DFT results

Compound; Space group; Case; experiment; Method; Remark; Result
tetragonal Ta-Rh-Ga compound TaRh2Ga; I4/mmm, No. 139; -; -; mBEEF; -; volume 14.4 Å3/atom
monoclinic potassium indium iodide (K3In2I5); C2/m, No. 12; -; -; DFT-PBEsol; -; "theoretical density 3.901 g/cc; mean NN distance 3.451 Å; a-axis length 16.26 Å; lattice constant b 4.906 Å; length of lattice vector c 12.02 Å; β (conventional cell) 119.4 degrees"
orthorhombic Ba4 Se1 Te3; Cmmm, No. 65; +1.6% biaxial strain in the (001) plane, other dimensions held; -; revM11; -; calculated bandgap 6.76 eV
monoclinic Ge3 Se3 Sn1 Te1; Pm, No. 6; -0.8% biaxial strain in the (001) plane; -; LC-ωPBE; -; calculated E_g^dir 4.444 eV
Zn2TiO4; Imma; -; Zn2TiO4 (cubic inverse spinel, Fd-3m): optical gap 3.56 eV (direct Tauc plot, phase assigned within multiphase powder, diffuse reflectance Tauc plot); PBEsol+U; -; calculated bandgap 2.13 eV
monoclinic Al2 Au2 S1 Se3; Pm, No. 6; -; -; PBEsol+D3(BJ); doubtful: it relaxed to a cell whose proportions differ from the given one's by over 8%; volume 21.9 Å3/atom
cubic calcium gallium oxide (Ca4Ga6O13); I-43m, No. 217; -; -; DFT-r2SCAN; -; static dielectric constant ε_0 7.1
monoclinic tantalum platinum germanide (TaPtGe); P21/m, No. 11; -; -; DFT-r2SCAN; -; formation energy from the elements -0.38 eV/atom
HfV3Pt4; I4mm; -; -; PET-OMAD-S (machine-learned potential); -; volume 15.1 Å3/atom
hexagonal scandium monoselenide (ScSe); P63mc, No. 186; -; -; DFT-HSE06; -; "mean density of states in a window of roughly ±0.2 eV centred on E_F 1.364 states/eV per atom; Fermi-surface average of v_F 1.668 10⁵ m/s"
Au5In; P-6m2; -; -; DFT (LDA); -; volume 17.5 Å3/atom
LiNbO2; P63/mmc; -1% biaxial strain in the (10-10) plane; -; SOGGA; -; "ΔE vs. the undeformed cell 2.558 meV/atom; direction-averaged in-plane stress σ_ip (positive for tension) -3.914 GPa"
monoclinic strontium metatantalate (SrTa2O6); C2/m, No. 12; +2.4% shear strain between [100] and [010]; -; DFT-PBEsol; -; "ΔE vs. the undeformed cell 1.205 meV/atom; shear stress component 1.105 GPa"
tetragonal sodium aluminum hafnium oxide (NaAlHfO4); I-4, No. 82; on the lattice of NaAlVO4; -; DFT-r2SCAN; -; minimum optical phonon frequency ω_min at the Γ point (imaginary modes negative) 162.4 cm-1
MgZnPb2As4; I-4; +2.4% uniaxial strain along [100], other dimensions held; -; DFT-r2SCAN; without LO-TO splitting; highest-frequency Γ mode without LO–TO splitting 288 cm-1
monoclinic Ca-Hf-Zr-Bi compound Ca3HfZr2Bi6; C2/m, No. 12; -; -; DFT (LDA); doubtful: it includes the strain energy of another functional's geometry; mixing enthalpy with respect to R-3m CaZrBi2 and R-3m CaHfBi2 -0.221 meV/atom
orthorhombic barium lead sulfide (BaPb3S4); Cmmm, No. 65; -; -; MN15; -; calculated E_g^dir 2.712 eV
monoclinic Ge2 Si2 Sn1; Cm, No. 8; at 1.5 GPa; -; mBJ; doubtful: the k-points may have missed a band edge, or a crossing of bands; calculated E_g^dir 0.976 eV
ZrAuGa; F-43m; -0.75% uniaxial strain along [001]; -; PBEsol on HSE06 bands with spin–orbit coupling; doubtful; "hole mobility at 300 K averaged over x, y and z 79.71 cm² V⁻¹ s⁻¹; hole mobility parallel to the applied stress at 300 K 84.58 cm² V⁻¹ s⁻¹; average hole mobility perpendicular to the stress at 300 K 77.28 cm² V⁻¹ s⁻¹"
orthorhombic W-Ag compound WAg3; Pmmm, No. 47; -; -; DFT-r2SCAN; -; minimum optical phonon frequency ω_min at the Γ point (imaginary modes negative) 49.29 cm-1
LiNi2P2; I4/mmm; -; volume 13.04 Å³/atom (diffraction); DFT-PBEsol; -; volume 12.6 Å3/atom
orthorhombic indium gallium aluminum arsenide (InGa2AlAs4); Pmm2, No. 25; -; -; DFT-r2SCAN; -; minimum optical phonon frequency ω_min at the Γ point (imaginary modes negative) 56.89 cm-1
monoclinic Ca3 Cl2 I1 In3 S3; Cm, No. 8; -; -; r2SCAN+rVV10; -; formation energy from the elements -1.70 eV/atom
hexagonal silver copper aluminum oxide (AgCuAl2O4); P-6m2, No. 187; -0.5% biaxial strain in the (0001) plane; -; DFT-r2SCAN; -; (0001) out-of-plane strain 0.141 %
Tl4SbBi3; P-43m; -; -; DFT-HSE06; -; "mean density of states in a window of roughly ±0.2 eV centred on E_F 0.121 states/eV per atom; Voigt–Reuss–Hill shear modulus 13.56 GPa; polycrystalline Young's modulus (Hill) 35.63 GPa; elastic stiffness coefficient c11 43.28 GPa; elastic stiffness coefficient c12 26.24 GPa; elastic stiffness coefficient c44 18.52 GPa"
cubic V-Re compound VRe; Pm-3m, No. 221; -; -; BEEF-vdW; -; calculated bandgap 0.00 eV
rhombohedral magnesium cadmium selenide (MgCdSe2); R3m, No. 160; -; -; DFT-r2SCAN; -; "minimum optical phonon frequency ω_min at the Γ point (imaginary modes negative) 45.04 cm-1; average lattice thermal conductivity at 300 K 8.190 W/mK; lattice thermal conductivity κ_⊥ (normal to c) at 300 K 8.883 W/mK; c-axis phonon thermal conductivity κ_ph at T = 300 K 6.806 W/mK; direction-averaged lattice contribution to the thermal conductivity at 300 K with every element isotopically pure 8.506 W/mK"
Li10N3Br; P-6m2; +2% biaxial strain in the (0001) plane; -; DFT-PBEsol; without LO-TO splitting; highest-frequency Γ mode without LO–TO splitting 717 cm-1
monoclinic Br1 Cl1 I1 Li3; Cc, No. 9; -1.5% biaxial strain in the (100) plane; -; evGW@r2SCAN; -; calculated bandgap 7.56 eV
β1-trinickel silicide; -; +4.5% shear strain between [110] and [001]; -; MACE-MPA-0 (machine-learned potential); -; "ΔE vs. the undeformed cell 8.918 meV/atom; shear stress component 5.878 GPa"
tetragonal Ti-Ta-Mg compound TiTaMg2; P4/mmm, No. 123; on the lattice of TiTaIn2; -; HISS; -; magnetic moment 0.49 μB per atom
tetragonal Ag1 Cl1 S1 Sr1; P4/nmm, No. 129; -2.4% uniaxial strain along [001]; -; PBE0; -; calculated bandgap 2.85 eV